Computed values

Q: What does CHGNet 0.3.0+D3(BJ) (machine-learned potential) give for C6H16ClN in P31c, #159 (at 1.5 GPa)?
A: The atomic volume is 7.2 Å³/atom.
When C6H16ClN (P31c) at ambient pressure is measured, the volume is 8.60 Å³/atom (120 K, diffraction).

Task: estimate the PBEsol result for In4Ga2AlP7 in R3m.
Answer: reciprocal of the direction-averaged inverse hole effective mass 0.183 m0

Task: estimate the r2SCAN result for ThMn2Si2 in I4/mmm (spins 120° spiral).
Answer: magnetic moment 0.00 Bohr magnetons per atom

Task: estimate the PBEsol result for CePt2Al3 in P6/mmm, #191.
Answer: density of states within about 0.2 eV of the Fermi energy 0.988 states/eV per atom

Task: estimate the EAM (force field) result for Ta2Co in I4/mcm (-1.6% uniaxial strain along [001]).
Answer: strain energy 1.577 meV atom⁻¹ and σ (uniaxial, tension positive) -2.013 GPa

Task: estimate the HSE06 result for Cu5Hg2Al in I4/mmm, #139.
Answer: enthalpy of formation -0.04 eV atom⁻¹

Task: estimate the vdW-DF2 result for TaMoCN in P63mc, #186 (P3m1 order with 25% unlike pairs) (remark: doubtful: a label or description may not fit the structure that was computed).
Answer: density of states within about 0.4 eV of the Fermi energy 0.502 states/eV per atom

Task: estimate the rVV10 result for PbSnS2 in Amm2, #38 (+1% biaxial strain in the (001) plane, other dimensions held).
Answer: reciprocal of the direction-averaged inverse hole effective mass 0.244 m0, strain energy 2.002 meV atom⁻¹ and ⟨σ∥⟩ (tension positive) 1.199 GPa

Q: What does MS-B86bl give for C10H6Br2N2O4 in P-1, #2 (at 2 GPa)?
A: The calculated E_gap is 1.57 eV.

Task: estimate the SCAN result for MnRu3Al2 in P4/mmm, #123 (remark: not the ground state).
Answer: density of states within about 0.2 eV of the Fermi energy 0.457 states/eV per atom, spin polarization P close to the Fermi level 19.28 % and largest single-site spin moment (m_max) 2.913 Bohr magnetons

Task: estimate the r2SCAN result for Hg5STe4 in Imm2, #44 (+3% biaxial strain in the (010) plane).
Answer: cell length a 4.708 Å, cell length b 22.28 Å, unit cell dimension c 6.603 Å, density ρ 7.408 g/cm³, mean distance to the closest neighbouring atom 2.760 Å and distance from mercury to the closest atom in its first coordination shell 2.612 Å

Task: estimate the B3LYP result for Cs2Sb2TeSe3 in P1, #1.
Answer: calculated E_gap 2.48 eV

Task: estimate the r2SCAN result for PbBiPO6 in P312, #149 (on the lattice of BaBiPO6).
Answer: G_Hill 31.16 GPa, aggregate Young's modulus Y (VRH) 82.91 GPa, single-crystal elastic constant C11 188.0 GPa, single-crystal elastic constant C12 115.1 GPa and single-crystal elastic constant C13 28.31 GPa

Q: What does MGGAC give for 1T-PdTe2 (+3% biaxial strain in the (10-10) plane, other dimensions held)?
A: The density of states within about 0.2 eV of the Fermi energy is 0.444 states/eV per atom and the mean magnitude of the group velocity on the Fermi surface is 5.501 10⁵ m/s.

Task: estimate the HSE06 result for 2H delafossite AgAlO2 (+2.4% biaxial strain in the (11-20) plane, other dimensions held).
Answer: calculated min. direct gap 3.679 eV, median optical transition energy 6.598 eV, strain energy 16.63 meV atom⁻¹ and ⟨σ∥⟩ (tension positive) 9.828 GPa

Q: What does r2SCAN give for Ba3SrPd4Te4 in C2, #5 (+1.5% biaxial strain in the (010) plane, other dimensions held)?
A: The reciprocal of the direction-averaged inverse hole effective mass is 0.198 m0, the strain energy is 4.463 meV atom⁻¹ and the ⟨σ∥⟩ (tension positive) is 1.682 GPa.